First-principles data

Formula; Symmetry; System; Theory; Result; experimental value
Cd2STe; P-4m2; -; PW91; volume 30.9 Å³/atom; -
Au₂K; P6/mmm; -; PET-MAD-S 1.6 (machine-learned potential); volume 28.5 Å³/atom; Au2K (P63/mmc): volume 22.34 Å³/atom (diffraction)
NiSiTa; F-43m; -; PBEsol; "density of states within about 0.2 eV of the Fermi level 0.734 states/eV per atom; mean Fermi velocity 3.848 10⁵ m/s; shear modulus (Hill average) 78.85 GPa; Young's modulus (Hill average) 209.4 GPa; elastic constant C11 304.6 GPa; elastic constant C12 151.7 GPa"; -
ordered In₀.₅Al₀.₅N; P3m1; -; HSE06@PBE; calculated band gap 2.05 eV; In0.5Al0.5N (alloy, wurtzite, P63mc): optical gap 2.56 eV (film, sputtered on sapphire, degenerate n-type 10^20-10^21 cm-3, Burstein-Moss shifted)
CdHf₂; I4/mmm; -; PBEsol; volume 20.9 Å³/atom; -
AlBMo MAB phase; -; -; PBEsol; "density of states within about 0.2 eV of the Fermi level 0.234 states/eV per atom; shear modulus (Hill average) 150.2 GPa; Young's modulus (Hill average) 367.3 GPa; Poisson's ratio (Hill average) 0.223; longitudinal speed of sound in a polycrystal 8.082 km/s; transverse speed of sound in a polycrystal 4.826 km/s"; shear modulus 151.2 GPa (layered orthorhombic AlBMo, ceramic, 300 K, resonant ultrasound spectroscopy), Young's modulus 372.9 GPa (layered orthorhombic AlBMo, ceramic, 300 K, resonant ultrasound spectroscopy)
CsCl-type RuSi; Pm-3m; -; r²SCAN; phonon-limited resistivity at 300 K 4.7 μΩ cm; -
antifluorite Na₂S; Fm-3m; -; PBEsol; "lattice constant a 6.497 Å; density 1.890 g/cm³; mean distance to the nearest neighbour 2.813 Å; shortest distance from S to its first shell of neighbours 2.813 Å; longest distance from S to its first shell of neighbours 2.813 Å"; a = 6.539 Å (antifluorite), density 1.856 g/cm³ (293 K)
α-AlF₃; -; +3% biaxial strain in the (0001) plane, other dimensions held; PBE0@PBE; calculated band gap 10.73 eV; unstrained AlF3 (R-3c): band gap 11.0 eV (approximate value)
Pd; Fm-3m; at 6 GPa; PBEsol; volume 14.2 Å³/atom; Pd (Fm-3m) at ambient pressure: volume 14.71 Å³/atom (diffraction)
Zr; Fm-3m; -; PBEsol; "longitudinal speed of sound in a polycrystal 4.541 km/s; transverse speed of sound in a polycrystal 2.214 km/s; elastic Debye temperature 263.4 K"; "Zr (P63/mmc): longitudinal speed of sound 4.65 km/s (polycrystal, 293 K); Zr (hexagonal, P63/mmc): transverse speed of sound 2250 m/s (298 K), Debye temperature 288 K (mean characteristic temperature)"
zinc-blende InP; F-43m; -1.5% uniaxial strain along [001]; HSE06; calculated smallest direct gap 1.447 eV; unstrained InP (zinc-blende, F-43m): band gap 1.29 eV